First-principles data

With SevenNet-l3i5 (machine-learned potential), we obtain for CaTi2SnO6 in Fm-3m a mean atomic volume of 12 A^3/atom.

With DFT (PBEsol), we obtain for HfSnS2Se2 in Cm (biaxially strained by +2.4% in the (001) plane) a mean atomic volume of 25 A^3/atom.

Calculations on In3Sb in Pmm2 with PET-OMAD-S (machine-learned potential) (remark: doubtful: it relaxed to a cell whose proportions differ from the given one's by over 8%) yield a mean atomic volume of 26 A^3/atom.

Calculations on In6P5As in Cm with GFN1-xTB (tight binding) yield a mean atomic volume of 27 A^3/atom.

Calculations on Ni2P in P-62m with r2SCAN meta-GGA yield a mean atomic volume of 11 A^3/atom. Experimentally, it has a volume of 11.17 Å³/atom (diffraction).

With DFT-LDA, we obtain for MgSnN2 in R3m a mean atomic volume of 14 A^3/atom.

With PET-MAD-S 1.6 (machine-learned potential), we obtain for Ge5SSe4 in Immm a mean atomic volume of 22 A^3/atom.

Calculations on YTaCl8 in P2 with PBE+D3(BJ) yield a mean atomic volume of 28 A^3/atom.

Calculations on Ni3Al in P63/mmc with DFT (PBEsol) yield a mean atomic volume of 11 A^3/atom.

With rev-vdW-DF2, we obtain for W2Mo2Se5Te3 in P3m1 a mean atomic volume of 22 A^3/atom.

Calculations on Nb2CrCo3 in P63/mmc with DFT (PBEsol) yield a mean atomic volume of 13 A^3/atom.

Calculations on MoCoSi in F-43m with DFT (PBE) yield a mean atomic volume of 14 A^3/atom.

With r2SCAN meta-GGA, we obtain for Sc2Au2Sn in P4/mbm a mean atomic volume of 20 A^3/atom.

With PET-MAD-S 1.6 (machine-learned potential), we obtain for IrCoNiSi6 in I4mm (biaxially strained by +1.5% in the (001) plane) a mean atomic volume of 14 A^3/atom.

Calculations on Li2O in Fm-3m (at 4.5 GPa) with r2SCAN meta-GGA yield a mean atomic volume of 8 A^3/atom. Experimentally, Li2O (Fm-3m) at ambient pressure has a volume of 8.19 Å³/atom (diffraction).

Calculations on PdWS3Se in P3m1 (pressurized to 1.5 GPa) with rev-vdW-DF2 yield a mean atomic volume of 18 A^3/atom.

With DFT (PBE), we obtain for shandite (Ni3Pb2S2) (biaxially strained by +1.5% in the (0001) plane) a mean atomic volume of 19 A^3/atom. Measurements on unstrained Ni3Pb2S2 (R-3m) find a volume of 17.51 Å³/atom (diffraction).

With GFN1-xTB (tight binding), we obtain for CuPt-ordered GaAlAs2 a mean atomic volume of 23 A^3/atom.

With DFT (PBE), we obtain for bcc tantalum a mean atomic volume of 18 A^3/atom. When it is measured, the volume is 18.01 Å³/atom (diffraction).

With DFT (PBEsol), we obtain for Ga5As3Sb2 in R3m (biaxially strained by +3.6% in the (11-20) plane) a mean atomic volume of 26 A^3/atom.

Calculations on Ti3VSi4 in Pmmm with PET-MAD-S 1.6 (machine-learned potential) yield a mean atomic volume of 14 A^3/atom.

With DFT (PBEsol), we obtain for PtFeNi6 in Fm-3m (biaxially strained by +0.75% in the (001) plane) a mean atomic volume of 11 A^3/atom.

Calculations on Pb2ZrTiO6 (PZT 50/50) in P4/mmm with DFT (PBE) yield a mean atomic volume of 14 A^3/atom.

Calculations on Mg2Zn3O5 in Imm2 (-4.5% [100] uniaxial strain) with rigid-ion Morse (force field) yield a mean atomic volume of 12 A^3/atom.